According to PBE+D3(BJ), In2SeS [No. 160] has a mean electron mass of 0.11 m_e.

At the r2SCAN level, Sr5Si3 [No. 140] shows a volume of 32.3 Å³/atom. Experimentally, it has a volume of 32.17 Å³/atom (298 K, diffraction).